DFT results

Calculations on PtV5Zn2 [P-4m2] with DFT (r2SCAN) yield a formation energy of -0.21 eV per atom. With r2SCAN+rVV10, we obtain for Cs4O9Pt3Te2 [P31m] a formation energy of -1.16 eV per atom. With DFT (r2SCAN), we obtain for Cu3AsS4 [Pmn21] a formation energy of -0.28 eV per atom. In experiments on it, the formation enthalpy is -172.2 kJ/mol, or -0.2231 eV/atom (powder, 298 K, EMF). With r2SCAN+rVV10, we obtain for Pt7Zn5Zr4 [P-43m] a formation energy of -0.81 eV per atom. With DFT (r2SCAN), we obtain for Ru2Pt [P-3m1] a formation energy of 0.06 eV per atom. Calculations on O5TiTl2 [Pnma] with hybrid DFT (HSE06) yield a formation energy of -1.57 eV per atom. With r2SCAN+rVV10, we obtain for Bi3Cs12CuO11 [P1] a formation energy of -1.45 eV per atom. With DFT (r2SCAN), we obtain for AcBi12O36Sc11 [P1] a formation energy of -2.53 eV per atom. Calculations on Hg4STe3Ti2 [P3m1] (non-spin-polarized) with DFT (r2SCAN) yield a formation energy of -0.57 eV per atom. Calculations on FrS3Sb [P21] with r2SCAN+rVV10 yield a formation energy of -0.66 eV per atom. Calculations on Al2NbTi [I4/mmm] with DFT (r2SCAN) yield a formation energy of -0.44 eV per atom. With DFT (r2SCAN), we obtain for BeCN2 [Pmma] a formation energy of -0.50 eV per atom. Calculations on rhombohedral LaOF [R-3m] with DFT (r2SCAN) yield a formation energy of -4.16 eV per atom. Measurements on it find a formation enthalpy of -1211 kJ/mol (powder, 298 K, oxide melt drop solution calorimetry). Calculations on La5Ge3C [P63/mcm] with DFT (r2SCAN) yield a formation energy of -0.73 eV per atom. With DFT (r2SCAN), we obtain for lutetium hydride oxide [F-43m] a formation energy of -2.47 eV per atom. With DFT (r2SCAN), we obtain for Co4Si3B [R3] a formation energy of -0.31 eV per atom. With DFT (r2SCAN), we obtain for Au2N2TaTi2 [P63/mmc] a formation energy of -1.02 eV per atom. With DFT (r2SCAN), we obtain for CdI2-type cobalt(IV) oxide a formation energy of -1.00 eV per atom. Calculations on NiRh2Ti [P42/mmc] with DFT (r2SCAN) yield a formation energy of -0.61 eV per atom. Calculations on Al4ReRu5Ti2 [P-3m1] with DFT (r2SCAN) yield a formation energy of -0.69 eV per atom. Calculations on chalcopyrite cadmium silicon diarsenide with DFT (r2SCAN) yield a formation energy of -0.20 eV per atom. In the lab, it shows a formation enthalpy of -74.5 kJ/mol. With DFT (r2SCAN), we obtain for BCoGa [Cmcm] a formation energy of 0.00 eV per atom. Calculations on AlCr2O5 [Cmcm] with DFT (r2SCAN) yield a formation energy of -2.54 eV per atom. With r2SCANh, we obtain for B16Bi7NaO48Sc8 [R-3] a formation energy of -2.61 eV per atom. With DFT (r2SCAN), we obtain for Ca18O19Os [R-3] a formation energy of -3.02 eV per atom. Calculations on Cd19Se4Te15 [P3] with r2SCAN+rVV10 yield a formation energy of -0.53 eV per atom. Calculations on AlCuIn2Ni11Te2 [I4mm] with DFT (r2SCAN) yield a formation energy of -0.15 eV per atom. With r2SCAN+rVV10, we obtain for Cl5Cs2H2Mg2N [Amm2] a formation energy of -1.85 eV per atom. With DFT (r2SCAN), we obtain for Co3GaSc2 [P-3m1] a formation energy of -0.29 eV per atom. Calculations on GdGe6In11SeTe35 [P1] with r2SCAN+rVV10 yield a formation energy of -0.21 eV per atom. With DFT (r2SCAN), we obtain for AlBr6Y [P-1] a formation energy of -1.69 eV per atom. Calculations on Hf16Mg15N32Ru [P-4m2] with r2SCANh yield a formation energy of -1.66 eV per atom.